| compound | symmetry | system | method | result | experiment |
|---|---|---|---|---|---|
| AgGaS2 (silver gallium sulfide) | P-4m2 | - | vdW-DF-cx | bulk modulus B 69 GPa | AgGaS2 (I-42d): bulk modulus = 60 GPa (isothermal, static compression) |
| Ag2AlGaSe4 (silver aluminum gallium selenide) | I-4 | under biaxial strain of +0.8% in the (001) plane | r2SCAN | a-axis lattice constant 6.053 angstrom; c 10.83 angstrom; ρ_calc 5.259 g/cc; average nearest-neighbour interatomic distance 2.469 angstrom; shortest Ga–neighbor distance in the first coordination shell 2.423 angstrom; largest Ga–ligand distance in the first coordination shell 2.423 angstrom | - |
| CaBr2 | Pnma | - | PBEsol | atomic volume 32.9 Å^3/atom | CaBr2 (Pnnm): volume = 32.74 Å³/atom (diffraction) |
| SiSb | R3m | - | rVV10 | atomic volume 29.1 Å^3/atom | - |
| NaNCO | R3m | under biaxial strain of +1.2% in the (0001) plane | PBEsol | low-frequency dielectric constant 4.4 | - |
| VNi7 | I4/mmm | - | WC | density of electronic states g(E) within roughly 0.2 eV on either side of the Fermi level 1.272 states/eV per atom | - |
| YBr3 | Pmmn | - | PBEsol | CBM effective mass 0.82 m_e | - |
| RuTiTaO6 (ruthenium titanium tantalum oxide) | P4_2nm | -1.5% equibiaxial strain in (001), other strain components zero | BEEF-vdW | density of electronic states g(E) within roughly 0.4 eV on either side of the Fermi level 0.320 states/eV per atom; spin polarization near EF -68.43 %; highest spin moment of any atom 0.771 Bohr magnetons | - |